| crystal | space group | case | method | remark | result | experimental value |
|---|---|---|---|---|---|---|
| bismuth telluride iodide | P3m1 | 2D form, 2 layers | LDA | doubtful | EA 4.06 eV | - |
| Ni6CuIn5 | Pmm2 | - | PBEsol | - | length of lattice vector a 4.227 angstrom; cell parameter along the b axis 5.145 angstrom; lattice constant c 8.897 angstrom | - |
| MgCdSSe | P3m1 | neutral Se vacancy, 36-atom cell | PBEsol | - | mean outward relaxation of the nearest neighbours around the defect -0.318 angstrom; largest host-atom relaxation distance 0.891 angstrom | - |
| ordered AlTe0.5Se0.5 | R3m | point defect Li_i^0, 28-atom cell, from the pure elements | PBE+D3(BJ) | - | formation energy -0.29 eV | - |
| HfWO4 | P-1 | Nb substituting for W, 25% Nb | PBEsol | - | density of states within about 0.4 eV of the Fermi energy 0.465 states/eV per atom | - |
| BiSb3S3Te3 | Cm | - | HSE06@PBE | - | calculated direct band gap 0.528 eV | - |
| spinel cadmium aluminum oxide | - | point defect v_Al^0, 28-atom cell, from the pure elements | MACE-MPA-0 (machine-learned potential) | - | formation energy 10.39 eV | - |
| zirconium sulfocarbide MAX phase | - | point defect B_C, 1 in 8 | MACE-MPA-0 (machine-learned potential) | - | substitution energy E_sub 0.34 eV | - |
| ordered Sc0.5Al0.5N | Pna21 | (010) slab, 3.4 Å film | PBEsol | - | calculated band gap 2.01 eV | - |
| ordered InP0.5As0.5 | P1 | - | PET-OMAD-S+D3(BJ) (machine-learned potential) | - | volume per atom 26.0 Å³/atom | - |
| cubic SrTiO3 | Pm-3m | Ga substituting for Ti, 1 in 8 | WC | doubtful | net spin magnetic moment per cell 0.119 μB; largest single-site spin moment (m_max) 0.011 μB | - |
| Cs3BrI2 | Cmmm | (100) slab, 12.6 Å film | PBEsol | - | E_vac − E_VBM 4.83 eV | - |
| ordered PbTe0.5Se0.5 | Pmc21 | (110) slab, 6.4 Å film | PET-OMat-S (machine-learned potential) | - | γ_surf 0.09 J/m² | - |
| RbO | Immm | - | WC | doubtful: it includes the strain energy of another functional's geometry | enthalpy of formation -1.05 eV per atom | formation enthalpy = -472 kJ/mol for Rb2O2 (298 K) |
| Ag2Cd | Immm | (010) slab, 8.3 Å film | PBE | - | γ_surf 0.79 J/m² | - |
| InGa2Al3Te6 | - | point defect v_Te^0 (next to 3 Al) in a sheet, 36-atom cell | HSEsol | doubtful | EA 4.39 eV | - |
| KMgSb | P63mc | (10-10) slab, 8.3 Å film | r²SCAN | doubtful: it includes the strain energy of another functional's geometry | γ_surf 0.39 J/m² | - |
| Sr2TiSnO6 | I4/m | (100) surface, 11.2 Å film | PBE | - | E_vac − E_VBM 6.20 eV | - |
| Ta2Mo2SSe7 | P3m1 | point defect v_Ta^0 (next to 3 S and 3 Se), 36-atom cell | PBE+D3(BJ) | - | density of states within about 0.4 eV of the Fermi energy 0.319 states/eV per atom | - |
| α2-Ti3Ga | - | (0001) slab, 16.1 Å film | r²SCAN | - | mean nearest-neighbour (NN) spacing 2.783 angstrom; film thickness t from the outermost nuclear positions 13.84 angstrom; shortest nearest-neighbor distance 2.772 angstrom | - |
| MoSi4C5 | P3m1 | point defect C_Si^0 (site 2 of 4), 40-atom cell, from the pure elements | PBE | - | formation energy 3.90 eV | - |
| Nb2WCN2 | P3m1 | - | PBEsol | - | density of states within about 0.4 eV of the Fermi energy 0.176 states/eV per atom | - |
| Ba2ZrSnO6 | Fm-3m | Ti substituting for Sn, 1 in 4 | vdW-DF-C09 | doubtful: it includes the strain energy of another functional's geometry | substitution energy E_sub -4.89 eV | - |
| Al3In3S7 | Pm | - | r²SCAN | - | density of states within about 0.4 eV of the Fermi energy 0.133 states/eV per atom | - |
| TiNbGe2 | Cmmm | (010) slab, 4.7 Å film | PBEsol | - | density of states within about 0.2 eV of the Fermi energy 0.700 states/eV per atom | - |
| MgHg3Zn4S8 | R3m | - | r²SCAN | - | enthalpy of formation -0.74 eV per atom | - |
| CuTe2Cl | - | 2D form | HSE06 | - | calculated band gap 1.82 eV | - |
| LuLaPt2Bi2 | R3m | point defect La_Pt^0 (next to 4 Bi, 1 La and 3 Lu), 24-atom cell, from the pure elements | PBE | - | formation energy 4.92 eV | - |
| Li4RhH4 | I4/m | (001) slab, 4.0 Å film | PBEsol | - | film thickness t from the outermost nuclear positions 2.011 angstrom; shortest nearest-neighbor distance 1.700 angstrom | - |
| SnF2 | P41212 | - | PBE | - | volume per atom 20.0 Å³/atom | SnF2 (P212121): volume = 18.11 Å³/atom (diffraction) |
| sulfohalite (Na6S2O8FCl) | - | point defect Ca_Na, 1 in 12 | PBE | - | calculated HOMO-LUMO gap 0.000 eV | - |
| GaAl2PAs2 | Imm2 | (010) surface, 18.0 Å film | PBE | - | calculated band gap 1.04 eV | - |